Calculated properties

When yttrium niobate in P21, no. 4 is calculated with DFT-LDA, the calculated band-gap energy is 2.49 eV. In experiments on YNbO4 (monoclinic fergusonite, C2/c), the band gap is 4.55 eV (powder, UV-vis diffuse reflectance).